Task: estimate the HSE result for LaRhSiN (P4/nmm).
Answer: calculated band gap 0.0 eV

Q: What does HISS give for ordered RbCuTe0.5Se0.5 (Amm2)?
A: The calculated band gap is 2.8 eV.

Q: What does GW (G0W0 from r2SCAN) give for Ba2SrMgS4 (Cmmm)?
A: The calculated band gap is 3.7 eV.

Task: estimate the revPBE0 result for Mg2SSe (R-3m).
Answer: calculated band gap 3.7 eV

Task: estimate the HSE result for corundum-type V2O3 (R-3c) (+0.8% uniaxial strain along [0001]) (remark: doubtful).
Answer: calculated band gap 1.1 eV
Experiment gives unstrained V2O3 (monoclinic, antiferromagnetic insulator, C2/c) a band gap of 0.75 eV (single crystal, optical conductivity).

Q: What does HSEsol give for Rh2PdAuNi4Ge4 (I4mm) ((001) biaxial strain, ε_∥ = +1.6%, ε_⊥ = 0)?
A: The calculated band gap is 0.0 eV.

Task: estimate the HISS result for intermetallic RhAuCu4 (F-43m).
Answer: calculated band gap 0.0 eV

Q: What does B3LYP give for the platinum oxide PtO2 (P63mc)?
A: The calculated band gap is 3.2 eV.
In the lab, PtO2 (P-3m1) shows a band gap of 1.3 eV (film, optical).

Task: estimate the DD-RSH-CAM result for wurtzite BeO (P63mc) (ε_biax = +2% in the (10-10) plane).
Answer: calculated band gap 11.5 eV
Measurements on unstrained BeO (P63mc) find a band gap of 10.6 eV.

Task: estimate the EV93 result for Ga2Se2Te (I41md) (ε_biax = -3% in the (110) plane).
Answer: calculated band gap 2.0 eV

Task: estimate the HSE result for intermetallic Zr2PdAl3 (R-3m) (uniaxial strain ∥ [1-100]: +1.5%).
Answer: calculated band gap 0.0 eV

Q: What does vdW-DF3-opt1 give for SiTe2 (Ibam) (ε_biax = +1.5% in the (001) plane)?
A: The calculated band gap is 0.0 eV.

Task: estimate the SCAN0 result for K4InI5 (I4/m).
Answer: calculated band gap 4.3 eV

Task: estimate the r²SCAN result for intermetallic MgAu2ZnGa (P3m1).
Answer: calculated band gap 0.0 eV

Task: estimate the HSEsol+SOC result for LiThNTe (R-3m).
Answer: calculated band gap 1.4 eV

Task: estimate the rev-vdW-DF2 result for intermetallic HfTi2In (Pmmm).
Answer: calculated band gap 0.0 eV